First-principles data

At the PBEsol level, BaSe [R3m] shows a volume per atom of 35.2 Å3/atom. In the lab, BaSe (Fm-3m) shows a volume of 35.94 Å³/atom (diffraction).

At the HSE06 level, BeMn3Te4 [Cm] shows a volume per atom of 29.8 Å3/atom.

At the PBEsol level, C40 CrSi2 [P6_222] (pressure: 10 GPa) shows a volume per atom of 11.1 Å3/atom. Experimentally, CrSi2 (P6422) at ambient pressure has a volume of 12.02 Å³/atom (diffraction).

According to PET-OMAD-S (machine-learned potential), Li5Pt [P4/mmm] has a volume per atom of 16.1 Å3/atom.